Computed values

Crystal, Symmetry, Case, Functional, Remark, Energy of formation [eV per atom], measured
AgInOSe, P3m1, -, MACE-MPA-0 (machine-learned potential), -, -0.53, -
TiSi2GeO8, P-1, -, MACE-MPA-0 (machine-learned potential), -, -2.60, -
β-MoSi2, P6222, -, DFT-PBEsol, -, -0.58, MoSi2 (I4/mmm): formation enthalpy -31 kcal/mol (298 K)
GaAlAsSb, R3m, -, PBE+D3, -, -0.25, -
rock-salt CaO, Fm-3m, -, SevenNet-0 (machine-learned potential), -, -2.99, "formation enthalpy -635.5 kJ/mol, or -3.293 eV/atom (NaCl type)"
Ga3Al3As2PSb3, P31c, -, DFT-PBE, -, -0.27, -
ordered Ti0.5Zr0.5N, P4/mmm, -, DFT-PBEsol, -, -1.85, -
InBN2, P-4m2, -, PET-OMat-S (machine-learned potential), -, 0.01, -
Cd2AsI, P3m1, -, PBEsol+D3(BJ), doubtful: it includes the strain energy of another functional's geometry, -0.18, -
ordered Ta0.5Nb0.5Ru3, P4/mmm, -, DFT (LDA), doubtful: it includes the strain energy of another functional's geometry, -0.14, -
ordered Ta0.5Nb0.5C, P-3m1, -, SevenNet-0 (machine-learned potential), -, -0.48, -
NbSiC2, P3m1, -, PBEsol+SOC, doubtful: it includes the strain energy of another functional's geometry, 0.13, -
TiTaRu2Si4, P2/m, -, vdW-DF-cx, doubtful: it includes the strain energy of another functional's geometry, -0.53, -
YAu2, I4/mmm, -, MS2, doubtful: it includes the strain energy of another functional's geometry, -0.87, "formation enthalpy -253.8 kJ/mol, or -0.8768 eV/atom (high-temperature direct synthesis calorimetry)"
Mo2RhPt, P3m1, -, DFT (r2SCAN), doubtful: it includes the strain energy of another functional's geometry, 0.04, -
YMnAl3, Pnma, -, DFT-PBE, -, -0.34, -
SrGa2, P6/mmm, -, PET-MAD-S 1.6 (machine-learned potential), -, -0.62, -
Cs2AuInI6, P4/mmm, -, DFT-PBE, -, -0.93, -
La3LuO6, Cm, -, WC, doubtful: it includes the strain energy of another functional's geometry, -3.48, -
FePt3, P4/mmm, -, DFT-PBE, doubtful: it includes the strain energy of another functional's geometry, -0.22, "FePt3 (Pm-3m): formation enthalpy -82.78 kJ/mol, or -0.2145 eV/atom (high-temperature direct synthesis calorimetry)"
Ti2VS2Se4, P3m1, -, rev-vdW-DF2, -, -1.10, -
MgNb2Se6, P42/mnm, -, DFT-PBE, -, -0.65, -
Ru2CoPtAl4, Cmmm, -, r2SCAN+rVV10, doubtful: it includes the strain energy of another functional's geometry, -0.81, -
Zn3GeSe4, -, isolated sheet, MACE-MPA-0 (machine-learned potential), -, -0.16, -